DFT results

rev-vdW-DF2 gives potassium gadolinium fluoride (K3GdF6) in P21/c, No. 14 a lattice parameter a of 6.347 angstrom, a unit-cell edge length b of 6.624 angstrom, a lattice parameter c of 10.928 angstrom and a ∠(a, c) of 124.19 degrees. Measurements on it find a = 6.376, b = 6.592 Å (single crystal, single-crystal X-ray diffraction, on the paper's own axes).

PBEsol gives MgAgAs-type ErPdSb a lattice parameter a of 6.463 angstrom. As measured, ErPdSb (F-43m) has a = 6.472 Å (single crystal, single-crystal X-ray diffraction).

r2SCANh gives CsPbI2Br in Pnma, No. 62 a lattice parameter a of 9.036 angstrom, a unit-cell edge length b of 11.702 angstrom and a lattice parameter c of 8.683 angstrom.

RPBE predicts that LaPt in Cmcm has a lattice parameter a of 4.030 angstrom, a unit-cell edge length b of 11.283 angstrom and a lattice parameter c of 4.622 angstrom. When it is measured, a = 3.974, b = 11.037, c = 4.558 Å (on the paper's own axes).

AM05 gives ScF3 in Pm-3m a lattice parameter a of 4.031 angstrom. Experiment gives it a = 4.01 Å (cubic, A-site-vacant perovskite).

PBE predicts that La4FeSb2Se10 in Pbcm, No. 57 has a lattice parameter a of 15.768 angstrom, a unit-cell edge length b of 7.983 angstrom and a lattice parameter c of 13.834 angstrom. In experiments on it, a = 15.596, b = 7.869, c = 13.96 Å (293 K, diffraction, on the paper's own axes).

r2SCAN+D3 gives rock-salt sodium fluoride in Fm-3m, No. 225 a lattice parameter a of 4.562 angstrom. Experimentally, it has a = 4.634 Å (villiaumite, rock salt, 298 K, X-ray diffraction).

vdW-DF-cx predicts that cubic silver molybdate has a lattice parameter a of 9.257 angstrom. When Ag2MoO4 (Fd-3m) is measured, a = 9.26 Å (spinel).

MS2 gives orthorhombic perovskite strontium plumbate a lattice parameter a of 6.034 angstrom, a unit-cell edge length b of 8.353 angstrom and a lattice parameter c of 5.875 angstrom. Experimentally, it has a = 5.954 Å (powder, diffraction, on the paper's own axes).

r2SCAN+rVV10 gives orthorhombic zinc silicon nitride a lattice parameter a of 5.224 angstrom, a unit-cell edge length b of 6.241 angstrom and a lattice parameter c of 5.014 angstrom. As measured, ZnSiN2 (Pna21) has a = 5.246, b = 6.28, c = 5.022 Å (powder XRD, on the paper's own axes).

revPBE gives α-potassium hydrogen difluoride in I4/mcm, No. 140 a lattice parameter a of 5.913 angstrom and a lattice parameter c of 7.160 angstrom. In experiments on it, a = 5.681, c = 6.824 Å (tetragonal).

r2SCANh predicts that intermetallic LiIn in Fd-3m, No. 227 has a lattice parameter a of 6.798 angstrom. In the lab, it shows a = 6.8 Å (B32).